{"formula": "LaPb2TaO6", "sg": "Pmm2", "xc": "PET-OMat-S (machine-learned potential)", "volume [Å³/atom]": 18}
{"formula": "GeBi2Te4", "sg": "R3m", "case": "-1.5% biaxial strain in the (0001) plane", "expt.": "unstrained GeBi2Te4 (R-3m): volume = 29.61 Å³/atom (diffraction)", "xc": "r2SCAN+rVV10", "volume [Å³/atom]": 32}